First-principles data

| Formula | Space group | System | Theory | Remark | Result | measured |
|---|---|---|---|---|---|---|
| zincblende ZnS | - | -0.8% biaxial strain in the (001) plane | GGA-PBEsol | - | bulk modulus B 82 GPa | unstrained ZnS (zincblende, F-43m): bulk modulus = 77.6 GPa |
| NiCuSn<sub>2</sub> | #164 | on the lattice of AuCuSn2 | r²SCAN | - | electronic DOS in a window of about ±0.2 eV centered on the Fermi energy 0.497 states/eV per atom; average v<sub>F</sub> 7.273 10⁵ m/s; isotropically averaged Drude plasma energy 6.272 eV; basal-plane Drude plasma energy ħω_p 6.830 eV; bare c-axis plasma frequency ω<sub>p</sub>,c 4.971 eV; mean ρ<sub>0</sub> × λ over crystal directions 10.46 10⁻¹⁶ Ω m² | - |
| ordered Zn<sub>0.5</sub>Hg<sub>0.5</sub>Se | #156 | - | PET-OMat-S (machine-learned potential) | - | ΔH<sub>f</sub> -0.4 eV atom⁻¹ | - |
| rock-salt SrSe | Fm-3m | +1.5% uniaxial strain along [001] | WC | doubtful | average electron effective mass 0.38 m_0 | - |
| hcp Zn | #194 | - | MACE-MPA-0 (machine-learned potential) | - | elastic stiffness constant C<sub>44</sub> 17.60 GPa; Poisson's ratio ν<sub>H</sub> in the Hill approximation 0.322; speed of sound (longitudinal, polycrystalline) 3.441 km s⁻¹; isotropic aggregate V<sub>S</sub> 1.764 km s⁻¹; elastic Debye temperature θ<sub>D</sub> 237.6 K | C44 = 38.3 GPa (hcp), Poisson's ratio = 0.24 (hcp, 298 K), longitudinal speed of sound = 4.17 km/s (polycrystal, 293 K), transverse speed of sound = 2.41 km/s (293 K, isotropic solid), Debye temperature = 308 K (calorimetric, from low-temperature specific heat) |
| rock-salt LiCl | Fm-3m | +3% biaxial strain in the (110) plane, other dimensions held | GGA-PBEsol | - | energy difference ΔE with respect to the unstrained lattice 6.657 meV/atom; mean in-plane stress (negative in compression) 2.251 GPa | - |
| cubic perovskite CsCdF3 | Pm-3m | - | optB88-vdW | - | computed min. direct gap 4.324 eV | - |
| w-AlN | - | - | GGA-PBEsol | - | Voigt–Reuss–Hill shear modulus 119.3 GPa; Young's modulus E in the Hill approximation 299.0 GPa; elastic stiffness constant C<sub>11</sub> 380.0 GPa; elastic stiffness constant C<sub>12</sub> 137.3 GPa; elastic stiffness constant C<sub>13</sub> 107.2 GPa | shear modulus = 131 GPa (ceramic, average over several tests, plate impact tests), Young's modulus = 350 GPa (hexagonal, ceramic, approximate), C11 = 411 GPa (wurtzite, single crystal, Brillouin scattering), C12 = 148.5 GPa (single crystal, ultrasonic pulse-echo), C13 = 100 GPa (wurtzite, 300 K) |
| zincblende AlAs | #216 | - | PET-OMAD-S (machine-learned potential) | - | average lattice thermal conductivity at 300 K 64.51 W/(m·K); lattice thermal conductivity (κ<sub>xx</sub> + κ<sub>yy</sub> + κ<sub>zz</sub>)/3 at 300 K with one isotope per element 64.51 W/(m·K) | thermal conductivity = 84 W/(m K) (bulk, approximate value) |
| CsAu | #221 | +1% biaxial strain in the (001) plane | RPBE | - | computed min. direct gap 1.440 eV | - |
| T2-MgAl<sub>2</sub>C<sub>2</sub> | - | +0.8% biaxial strain in the (11-20) plane | SCAN | - | computed bandgap energy 2.0 eV | - |
| delta-TiCu | - | - | GGA-PBEsol | - | density ρ 6.784 g cm⁻³; average nearest-neighbor distance 2.664 Å; lattice parameter a 2.664 Å; lattice parameter c 3.844 Å; Cu-site bond length averaged over the 12 nearest neighbours 2.682 Å | a = 3.14, c = 2.856 Å (δ, L1_0); TiCu (amorphous): density = 6.25 g/cm³ |
| ZnTe | #216 | +2% uniaxial strain along [111] | PBE+D3 | - | mean atomic volume 29 A^3/atom | unstrained ZnTe (F-43m): volume = 28.22 Å³/atom (diffraction) |
| MgSc<sub>2</sub>C<sub>2</sub> | #164 | - | r²SCAN | - | mean atomic volume 13 A^3/atom | - |
| AlB2-type NbB<sub>2</sub> | #191 | - | GGA-PBEsol | - | electronic DOS in a window of about ±0.4 eV centered on the Fermi energy 0.324 states/eV per atom; Voigt–Reuss–Hill shear modulus 211.8 GPa; Young's modulus E in the Hill approximation 515.3 GPa; elastic stiffness constant C<sub>11</sub> 609.0 GPa; elastic stiffness constant C<sub>12</sub> 123.5 GPa; elastic stiffness constant C<sub>13</sub> 205.1 GPa | Young's modulus = 630 GPa |
| AlBAs2 | R3m | at 20 GPa | PBE+D3(BJ) | - | mean atomic volume 15 A^3/atom | - |
| W<sub>2</sub>Al<sub>3</sub> | #139 | - | PET-OMAD-S (machine-learned potential) | without LO-TO splitting | maximum zone-center phonon frequency (no LO-TO splitting) 361 1/cm | - |
| Na<sub>2</sub>HgO<sub>2</sub> | #139 | - | GGA-PBEsol | without LO-TO splitting | maximum zone-center phonon frequency (no LO-TO splitting) 622 1/cm | - |
| β-Li<sub>3</sub>Sb | - | - | GW (G0W0@PBE) | - | computed bandgap energy 1.4 eV | band gap = 1.25 eV (β) |
| Na2BrF | P4/mmm | - | GGA-PBE | - | mean atomic volume 22 A^3/atom | - |
| body-centered cubic W | - | - | LAK | - | mean atomic volume 17 A^3/atom | volume = 15.85 Å³/atom (298 K, diffraction) |
| WCu<sub>2</sub>Pt | #123 | - | GGA-PBEsol | doubtful | bulk resistivity at room temperature 67 uOhm cm | - |
| WSiC2 | P3m1 | - | MACE-MPA-0 (machine-learned potential) | - | bulk modulus B 166 GPa | - |
| Li<sub>2</sub>IrGa | #216 | - | optB88-vdW | - | electronic DOS in a window of about ±0.2 eV centered on the Fermi energy 0.294 states/eV per atom; average v<sub>F</sub> 8.163 10⁵ m/s | - |
| HfMoC | #160 | - | PET-OMAD-S (machine-learned potential) | without LO-TO splitting | maximum zone-center phonon frequency (no LO-TO splitting) 697 1/cm | - |
| L12 ZrIr3 | Pm-3m | - | GGA-PBEsol | - | mean atomic volume 15 A^3/atom | volume = 15.29 Å³/atom (diffraction) |
| hcp Lu | - | -2% uniaxial strain along [0001] | PET-OMAD-S (machine-learned potential) | - | mean atomic volume 27 A^3/atom | unstrained Lu (P63/mmc): volume = 29.50 Å³/atom (diffraction) |
| Ti | #191 | -1.5% biaxial strain in the (0001) plane, other dimensions held | GFN1-xTB (tight binding) | - | lowest q = 0 optical phonon frequency ν<sub>opt</sub> (minus sign if imaginary) -66.07 1/cm | - |
| GaAlSb2 | P-4m2 | -1.2% biaxial strain in the (001) plane | PBEsol+D3(BJ) | - | average electron effective mass 0.12 m_0 | - |
| ordered Sc<sub>0.5</sub>Al<sub>0.5</sub>N | #115 | -2.4% biaxial strain in the (001) plane | PBE0 | - | computed bandgap energy 4.2 eV | - |
| HfWSi | P3m1 | - | GGA-PBEsol | - | electronic DOS in a window of about ±0.2 eV centered on the Fermi energy 0.479 states/eV per atom; average v<sub>F</sub> 3.544 10⁵ m/s; Voigt–Reuss–Hill shear modulus 37.26 GPa; Young's modulus E in the Hill approximation 104.0 GPa; elastic stiffness constant C<sub>11</sub> 213.4 GPa; elastic stiffness constant C<sub>12</sub> 117.5 GPa | - |
| zincblende GaAs | - | - | GGA-PBEsol | - | lattice parameter a 5.664 Å; density ρ 5.287 g cm⁻³; average nearest-neighbor distance 2.453 Å; shortest Ga–neighbor distance in the first coordination shell 2.453 Å; d<sub>max</sub> from Ga to its first coordination shell 2.453 Å | a = 5.654 Å (zinc blende, 300 K), density = 5.34 g/cm³ (single crystal) |